DFT (PBEsol) gives the indium gallium oxide InGaO<sub>3</sub> (space group Cm) (-1.5% uniaxial strain along [010]) a lattice parameter a of 12.25 Å, a lattice parameter b of 3.132 Å, a lattice parameter c of 6.451 Å, a density of 6.492 g/cm3, an average nearest-neighbor distance of 1.952 Å and a distance from gallium to the closest atom in its first coordination shell of 1.864 Å.
r2SCAN meta-GGA predicts that MgGe<sub>2</sub>O<sub>3</sub> (space group P4mm) (on the lattice of MgSn2O3) has a calculated bandgap energy of 1.44 eV.
MACE-MPA-0 (machine-learned potential) predicts that a sheet of SnVS<sub>2</sub>Se<sub>2</sub> (+1.5% uniaxial strain in its plane, at right angles to a shortest lattice vector) has a strain-induced change in total energy of 1.291 meV atom⁻¹ and a uniaxial stress (tension positive) of 0.699 N/m.
PET-OMAD-S (machine-learned potential) predicts that Al<sub>3</sub>As<sub>2</sub>Sb (space group P3m1) has a min. optical phonon freq. at Γ (imag. as negative) of 53.35 cm⁻¹.
r2SCAN meta-GGA gives ordered WS<sub>0.5</sub>Se<sub>1.5</sub> (space group Pmn2<sub>1</sub>) (-2.25% biaxial strain in the (001) plane) (remark: doubtful) a conduction-band effective mass of 0.40 m_0.
DFT-LDA predicts that ordered In<sub>0.5</sub>Ga<sub>0.5</sub>N (space group P3m1) has a shear modulus (VRH average) of 73.97 GPa, a polycrystalline Young's modulus (Hill) of 193.3 GPa, a stiffness matrix element C11 of 266.4 GPa, a stiffness matrix element C12 of 115.1 GPa and a stiffness matrix element C13 of 102.5 GPa.
DFT (PBE) predicts that zinc-blende GaP has a density of 3.997 g/cm3, an average nearest-neighbor distance of 2.386 Å, a lattice parameter a of 5.511 Å and a ⟨d<sub>NN</sub>⟩ (P site, 4-fold coordination) of 2.386 Å. Measurements on GaP (F-43m) find a density of 4.1 g/cm³ (cubic, 293 K) and a = 5.45 Å (300 K).
DFT-LDA gives the Ag-Sn compound AgSn (space group P3m1) (remark: doubtful) a DOS within ~0.2 eV of E<sub>F</sub> of 0.412 states/eV per atom and an average Fermi velocity of 9.186 10⁵ m/s.
DFT (PBE) predicts that the platinum nickel germanide Pt<sub>4</sub>Ni<sub>2</sub>Ge<sub>3</sub> (space group Amm2) has a DOS within ~0.2 eV of E<sub>F</sub> of 0.292 states/eV per atom.
DFT (PBEsol) predicts that the indium gallium aluminum arsenide InGa<sub>3</sub>Al<sub>2</sub>As<sub>6</sub> (space group P3m1) has an E<sub>f</sub> of -0.32 eV/atom.
r2SCAN meta-GGA predicts that the Ni-Zn-Sn compound NiZnSn<sub>2</sub> (space group P-3m1) (-1% biaxial strain in the (0001) plane) has an average volume per atom of 18.8 Å3/atom.
r2SCAN meta-GGA gives the manganese germanide Mn<sub>3</sub>Ge (space group Pm-3m) (remark: doubtful) a total energy with respect to the P63/mmc structure of 10.70 meV atom⁻¹.
DFT (PBEsol) gives the silver bismuth oxide Ag<sub>2</sub>BiO<sub>3</sub> (space group Pc) (+3.38% shear strain between [100] and [010]) (remark: doubtful: it relaxed to a cell whose proportions differ from the given one's by over 8%) a direction-averaged hole mass m<sub>h</sub> (harmonic mean) of 1.307 m_0, a strain-induced change in total energy of 1.037 meV atom⁻¹ and a shear stress τ of 0.657 GPa.
DFT (PBEsol) gives Cd<sub>4</sub>SiS<sub>6</sub> (space group Cc) an average volume per atom of 22.6 Å3/atom. Experimentally, Cd4SiS6 (Cc) has a volume of 22.78 Å³/atom (diffraction).
LAK gives Al<sub>4</sub>In<sub>2</sub>NP<sub>5</sub> (space group Cm) a calculated bandgap energy of 0.64 eV.
DFT (PBEsol) gives the manganese zinc oxide MnZnO<sub>2</sub> (space group P3m1) (spins ferromagnetic) a DOS within ~0.4 eV of E<sub>F</sub> of 0.109 states/eV per atom, a spin polarization near E<sub>F</sub> of 72.06 % and a largest on-site spin moment of 4.334 Bohr magnetons.
HSEsol predicts that the lanthanum yttrium lutetium oxide LaYLu<sub>2</sub>O<sub>6</sub> (space group P4/mmm) has a calculated minimum direct band gap of 2.871 eV.
DFT-LDA predicts that Li3Ni2SbO6 (space group C2/m) (on the lattice of Li3Zn2SbO6) has a largest on-site spin moment of 1.483 Bohr magnetons. In experiments on unstrained Li3Ni2SbO6 (C2/m), the ordered moment is 1.62 μB (for Ni, low-temperature neutron powder diffraction).
DFT (PBEsol) predicts that Al<sub>3</sub>Ga<sub>3</sub>N<sub>5</sub>P (space group P3m1) has a DOS within ~0.4 eV of E<sub>F</sub> of 0.067 states/eV per atom.
DFT (PBE) gives the Mn-Ga compound MnGa<sub>4</sub> (space group Im-3m) (-2% uniaxial strain along [110]) a density of 6.327 g/cm3, an average nearest-neighbor distance of 2.420 Å, a distance from gallium to the closest atom in its first coordination shell of 2.404 Å, a longest Ga bond length in the first coordination shell of 2.442 Å and a mean lateral strain ε<sub>lat</sub> of 0.477 %.
DFT-LDA gives the zinc vanadium oxide ZnV<sub>2</sub>O<sub>6</sub> (space group C2/m) (+2.4% biaxial strain in the (100) plane, other dimensions held) (remark: doubtful: this method may have relaxed the cell to another structure than the given one) a calculated bandgap energy of 2.28 eV. Experiment gives ZnV2O6 (C2) an optical gap of 2.09 eV (from a Tauc plot for an indirect gap, at an unstated temperature, by diffuse reflectance, on a powder).
r2SCAN meta-GGA predicts that the lutetium silver selenide LuAgSe<sub>2</sub> (space group P2<sub>1</sub>2<sub>1</sub>2<sub>1</sub>) has an E<sub>f</sub> of -1.36 eV/atom.
DFT (PBEsol) predicts that InCuS (space group Pma2) has a DOS within ~0.4 eV of E<sub>F</sub> of 0.194 states/eV per atom.
DFT (PBEsol) gives PbSnHf2O6 (space group P4/mmm) (remark: doubtful) an E<sub>f</sub> of -2.58 eV/atom.
PET-MAD-S 1.6 (machine-learned potential) predicts that the rhenium tungsten molybdenum oxide ReWMo<sub>2</sub>O<sub>12</sub> (space group Imm2) has a min. optical phonon freq. at Γ (imag. as negative) of -91.93 cm⁻¹.
r2SCAN meta-GGA predicts that Li<sub>2</sub>Si<sub>2</sub>O<sub>5</sub> (space group Ccc2) (remark: doubtful: it includes the strain energy of another functional's geometry) has an E<sub>f</sub> of -2.87 eV/atom. As measured, it has a formation enthalpy of -2560 kJ/mol, or -2.948 eV/atom (powder, 298.15 K, hydrofluoric acid solution calorimetry).
DFT (PBEsol) predicts that Ca2MgPdCu (space group Imm2) has an average volume per atom of 22.1 Å3/atom.
SevenNet-l3i5 (machine-learned potential) gives the tantalum molybdenum nitride Ta<sub>5</sub>MoN<sub>6</sub> (space group P-31m) an incompressibility of 350 GPa.
EAM (force field) predicts that the Ta-Mo compound TaMo<sub>6</sub> (space group Fmmm) (+3% uniaxial strain along [010]) has an average volume per atom of 16.1 Å3/atom.
HSE06@PBE predicts that the potassium lanthanum tin oxide KLaSn<sub>2</sub>O<sub>6</sub> (space group Amm2) (+2% biaxial strain in the (010) plane) has a calculated minimum direct band gap of 2.814 eV.
DFT (PBE) gives Cu2GaAlO4 (space group P-3m1) (remark: doubtful) a direction-averaged hole mass m<sub>h</sub> (harmonic mean) of 3.382 m_0.
DFT-LDA gives the titanium niobium germanide TiNbGe<sub>4</sub> (space group F222) a DOS within ~0.2 eV of E<sub>F</sub> of 0.367 states/eV per atom.